## Li3Pd2Bi2 in P-4m2
r2SCAN, from the optical spectrum results
free-carrier plasma frequency ω_p: 5.98 eV

## As5Cd6K4 in I4/mmm
r2SCAN results
heat of formation: -0.4 eV atom⁻¹

## LaY4Pd3 in P4/mmm
r2SCAN results
net spin moment: 0.0 μB/atom

## LiMgSb2Y in P3m1
r2SCAN results
crystal density: 4.56 g/cm3
formation energy with respect to competing phases: 33 meV atom⁻¹
E_coh: 3.45 eV atom⁻¹

## NaBaAg in P-6m2
r2SCAN results
heat of formation: -0.1 eV atom⁻¹

## alpha-palladium dichloride
r2SCAN+rVV10 results
computed E_gap: 1.0 eV

## cubic sodium tetraselenoantimonate in I-43m
HSE06 results
computed minimum vertical gap between the valence and conduction bands: 1.93 eV

## NaCa4(BO3)3 in Pm
r2SCAN results
optical dielectric constant: 2.96
minimum optical vibrational frequency: 59 cm-1
highest zone-centre phonon wavenumber with the longitudinal-optical (LO) correction: 1377 cm-1
reciprocal effective permittivity for polarons (1/ε∞ − 1/ε0): 0.263

## tin hexaselenohypodiphosphate (Sn2P2Se6) in R-3
DD-RSH-CAM with spin-orbit coupling results
computed E_gap: 1.5 eV
experiment: Sn2P2Se6 (Pc): band gap 2.0 eV (77 K)

## MoTcW2 in Fm-3m
r2SCAN results
average volume per atom: 15 Å3/atom

## CCa2F2N2 in P-3m1
HSE06 results
computed minimum vertical gap between the valence and conduction bands: 5.34 eV
crystal density: 2.63 g/cm3
formation energy with respect to competing phases: 10 meV atom⁻¹

## H2Li3P in P4mm
r2SCAN+rVV10 results
crystal density: 1.40 g/cm3
formation energy with respect to competing phases: 38 meV atom⁻¹
E_coh: 2.67 eV atom⁻¹

## MgPdAs in Pnma
r2SCAN results
heat of formation: -0.6 eV atom⁻¹

## BiSbTe2 in P3m1
r2SCAN results
computed E_gap: 0.0 eV

## HSnTh in Cmcm
PBEsol results
electron-phonon-coupling-weighted log-average phonon energy: 17.5 meV
clean-limit London penetration depth: 51 nm
coherence length ξ of the defect-free superconductor: 203 nm
relative width of the superconducting gap distribution on the Fermi surface: 50 %
λ × mean-squared phonon energy: 990 meV²
μ₀H_c(0 K): 24 mT

## CsInS2 in I-42d
r2SCAN results
average volume per atom: 33 Å3/atom